Calculated properties

As measured, unstrained AgLi (Pm-3m) has a volume of 15.90 Å³/atom (diffraction). CsCl-type AgLi (space group Pm-3m) (-1% uniaxial strain along [110]) was studied in PET-OMat-S (machine-learned potential), where its volume per atom equals 16.1 Å³ per atom.
the calcium bismuth oxide CaBiO3 (space group P2_1/c) was studied in GGA-PBEsol (remark: doubtful), where its harmonic average of the effective mass of holes over crystal directions equals 1.201 m₀.